Simulation summary

Calculations on RbNa$_{2}$ScF$_{6}$ (R3) with r²SCAN yield a V/N of 14.9 Å^3/atom.

Calculations on O3-NaCrO2 (R-3m) with r²SCAN yield a D$_{calc}$ of 4.39 g/cm³ and a cohesive energy per atom of 4.85 eV/atom.

With r2SCAN+rVV10, we obtain for CaZn (Pm-3m) a V/N of 24.0 Å^3/atom.

With r2SCAN+D4, we obtain for SiCl$_{3}$F (Pnma) a formation energy from the elements of -1.95 eV/atom.

Calculations on V$_{2}$Mn$_{2}$Fe$_{5}$Al$_{4}$ (Cmcm) with r²SCAN yield a net magnetic moment μ of 0.52 μB per atom.

Calculations on NbHSe$_{2}$ (P6$_{3}$/mmc) with optB88-vdW yield a calculated monolayer E$_{g}$,dir − E$_{g}$ of 0.36 eV, a monolayer ionization potential of 6.32 eV, a vacuum level difference across the freestanding monolayer of 0.00 eV, a calculated bulk-to-monolayer band-gap widening of 0.80 eV and an areal magnetization of an isolated monolayer of 0 μB per nm².

With r²SCAN, we obtain for VFe4B8 (Immm) a D$_{calc}$ of 5.89 g/cm³, a formation energy with respect to competing phases of 97 meV/atom, a cohesive energy per atom of 5.85 eV/atom and a total DOS at the Fermi energy of 0.26 per eV per atom.

With DD-r2SCANH with spin-orbit coupling, we obtain for ordered In$_{0.5}$Al$_{0.5}$P (Pna2$_{1}$) a calculated band gap of 2.69 eV. In experiments on In0.5Al0.5P (zincblende random alloy, F-43m), the smallest direct gap is 2.6 eV (film, low-temperature optical absorption).

Calculations on Na$_{2}$MnAlH$_{6}$ (Fm-3m) with HSE06 yield a calculated band gap of 0.00 eV.

With r²SCAN, we obtain for AgBiS$_{2}$ (R-3m) a D$_{calc}$ of 7.11 g/cm³, a formation energy with respect to competing phases of 10 meV/atom and a cohesive energy per atom of 3.08 eV/atom. As measured, AgBiS2 (phase not stated) has a density of 7.02 g/cm³ (300 K, X-ray density).

With r²SCAN, we obtain for SrNbB$_{4}$ (P6/mmm) (treated as non-magnetic) a formation energy from the elements of -0.43 eV/atom.

Calculations on PbI$_{2}$ (C2/m) with PBE yield a formation energy from the elements of -0.60 eV/atom. When PbI2 (P-3m1) is measured, the formation enthalpy is -175.5 kJ/mol (standard enthalpy quoted from a thermochemical table).

Calculations on NH$_{4}$MnF$_{3}$ (P-43m) with r2SCAN+rVV10 yield a D$_{calc}$ of 2.91 g/cm³ and a cohesive energy per atom of 3.86 eV/atom. In the lab, NH4MnF3 (cubic perovskite, Pm-3m) shows a density of 2.829 g/cm³ (298 K, X-ray diffraction).

With PBE, we obtain for MnRhBe$_{2}$ (Fm-3m) a D$_{calc}$ of 6.94 g/cm³, a formation energy with respect to competing phases of -3 meV/atom, a cohesive energy per atom of 4.67 eV/atom and a total DOS at the Fermi energy of 0.33 per eV per atom.

With PBE, we obtain for MnPtAs (F-43m) a D$_{calc}$ of 9.95 g/cm³, a formation energy with respect to competing phases of 178 meV/atom, a cohesive energy per atom of 4.39 eV/atom and a total DOS at the Fermi energy of 0.28 per eV per atom.

With r2SCAN+rVV10, we obtain for Ba$_{5}$Tl$_{2}$Pb (I4/mcm) a largest atomic magnetic moment of 0.09 Bohr magnetons, a magnetization of 0.06 T, an absolute DOS spin polarization at E$_{F}$ of 12 % and an energetic preference for ferromagnetism over the lowest-lying alternative ordering of 9.7 meV per magnetic atom.